DFT results

PBEsol gives Ru2MnSn [Fm-3m] (remark: not the ground state) an elastic Debye temperature θ_D of 412.9 K.
MACE-MPA-0 (machine-learned potential) predicts that PtSn4-type IrSn₄ (-0.75% biaxial strain parallel to (001)) has a cell volume per atom of 23.4 Å³/atom. In experiments on unstrained IrSn4 (I41/acd), the volume is 22.66 Å³/atom (diffraction).
PBE gives the lithium antimonide Li₃Sb [Fm-3m] a theoretical bandgap of 0.71 eV. In the lab, it shows a band gap of 1.25 eV (β).
r²SCAN+D3(BJ) predicts that Al4ZrC4 [P-3m1] (+4.5% shear strain between [11-20] and [0001]) has a density of states within about 0.4 eV of the Fermi energy of 0.103 states/eV per atom.